Computed values

1. SnO2 (space group P42/nmc): revPBE theoretical energy band gap 1.07 eV [measured: SnO2 (P42/mnm): band gap 3.62 eV (300 K)]
2. defect chalcopyrite ZnGa2Se4 (space group I-4), +0.75% shear strain between [110] and [001]: DFT (PBEsol) directionally averaged hole effective mass (harmonic mean) 0.264 mₑ, strain energy per atom 0.152 meV per atom, τ 0.270 GPa
3. Tl₃Cu₅O₄ (space group #5): SevenNet-l3i5 (machine-learned potential) (remark: doubtful: it relaxed to a cell whose proportions differ from the given one's by over 8%) formation energy per atom -0.48 eV per atom
4. TaWTi₆C₈ (space group #10): PW91 density of states within about 0.4 eV of the Fermi energy 0.263 states/eV per atom
5. CrTiZrN₃ (space group #44): DFT (PBE) length of lattice vector a 3.074 angstrom, lattice parameter b 4.396 angstrom, unit-cell parameter c 9.160 angstrom, crystal density 6.255 g/cm3, nearest-neighbor distance averaged over all atoms 2.111 angstrom, shortest Cr–X distance (X in the first shell) 2.072 angstrom
6. zinc-blende AlN, (111) biaxial strain, ε = -2%: GLLB-SC m_e* 0.41 mₑ
7. L12 LuAl₃: rSCAN (remark: doubtful) density of states within about 0.2 eV of the Fermi energy 0.301 states/eV per atom
8. Fe4GeSi3 (space group R3): MACE-MPA-0 (machine-learned potential) polycrystalline shear modulus in the Voigt-Reuss-Hill approximation 117.2 GPa, E_VRH 286.6 GPa, single-crystal elastic constant C11 331.3 GPa, single-crystal elastic constant C12 103.0 GPa, single-crystal elastic constant C13 91.35 GPa, single-crystal elastic constant C33 318.9 GPa
9. Si: SevenNet-l3i5 (machine-learned potential) Vickers hardness predicted by an empirical model 7.273 GPa, v_L (polycrystal) 8.284 km/s, aggregate shear-wave velocity V_S 4.593 km/s, θ_D^el 557.2 K [measured: microindentation hardness 11.27 GPa, longitudinal speed of sound 9.04 km/s, transverse speed of sound 5.344 km/s (cubic, 0 K), Debye temperature 645 K (single crystal, 280 K)]
10. Sn₂SiGeO₈ (space group #1), (010) biaxial strain, ε = +0.8%: DFT (PBEsol) maximum first-shell bond length around germanium 1.751 angstrom, out-of-plane strain normal to (010) -0.560 %
11. WTiGe2Si2 (space group P4mm): DFT-LDA (remark: doubtful: it includes the strain energy of another functional's geometry) formation energy per atom -0.32 eV per atom
12. CdSnO₃ (space group #12), (010) biaxial strain, ε = -1%: HSE06@PBE theoretical energy band gap 2.09 eV [measured: unstrained CdSnO3 (Pnma): band gap 3.0 eV (powder)]
13. ZnPbSSe (space group #160): DFT (PBE) directionally averaged hole effective mass (harmonic mean) 0.487 mₑ
14. ZrGe3O8 (space group Pmmm): DFT (PBEsol) theoretical energy band gap 0.84 eV
15. LiBiZr₂Se₆ (space group #25), at 2 GPa: DFT (PBEsol) volume 27.3 Å³ per atom
16. Zr₃Al₃C₅ (space group #194), under biaxial strain of -4.5% in the (101̄0) plane, other dimensions fixed: DFT (r2SCAN) nearest-neighbor distance averaged over all atoms 2.074 angstrom, shortest Al–X distance (X in the first shell) 1.889 angstrom, maximum first-shell bond length around aluminum 2.016 angstrom
17. WMoP₂Br₂ (space group #187), at 1 GPa: PBE+D3(BJ) ΔV/V_0 -1.333 %
18. Na2VGeO5 (space group P4/nmm): PBE+U length of lattice vector a 6.675 angstrom, unit-cell parameter c 5.270 angstrom
19. H₂ZnSiO₄ (space group #6): r²SCAN+D3(BJ) theoretical E_g^dir 4.281 eV
20. Bi₂Sb₂SeS₃Te₂, two-dimensional crystal: DFT (PBEsol) theoretical E_g^dir 1.269 eV
21. NbMoN₂ (space group #187): PET-OMat-S (machine-learned potential) formation energy per atom -0.62 eV per atom
22. Na₂LaYO₄ (space group #12), -2% [100] uniaxial strain: DFT (PBEsol) directionally averaged hole effective mass (harmonic mean) 1.429 mₑ, strain energy per atom 1.669 meV per atom, uniaxial stress (tension positive) -1.795 GPa
23. CdZn₃Se₂Te₂ (space group #6): MACE-MPA-0 (machine-learned potential) (remark: without LO-TO splitting) ω_max(Γ) 196 cm^-1
24. Nb3W2Mo (space group P3m1), +1.6% uniaxial strain along [11-20]: WC theoretical energy band gap 0.00 eV
25. CdV₃O₇ (space group #148): PBE+U theoretical gap between occupied and unoccupied bands at the sampled k-points (may overestimate the band gap, reported as 0 below 0.1 eV) 1.82 eV
26. CdGeAs₂ (space group #39): PET-MAD-S 1.6 (machine-learned potential) formation energy per atom -0.11 eV per atom [measured: CdGeAs2 (I-42d): formation enthalpy -64.8 kJ/mol]
27. ZnSiN₂ (space group #156): DFT (PBE) m_e* 0.21 mₑ
28. Ba₂ScTaO₆ (space group #123): DFT-LDA (remark: doubtful) unit-cell parameter c 8.197 angstrom
29. WSi (space group P-6m2): DFT (PBEsol) θ_D^el 425.0 K
30. Sc₂ZnSnO₆ (space group #187): MACE-MPA-0 (machine-learned potential) volume 12.5 Å³ per atom
31. Ge₂V₂Te₅ (space group #164): rVV10 volume 27.2 Å³ per atom
32. W3Nb2 (space group I4/mmm): DFT (PBE) theoretical energy band gap 0.00 eV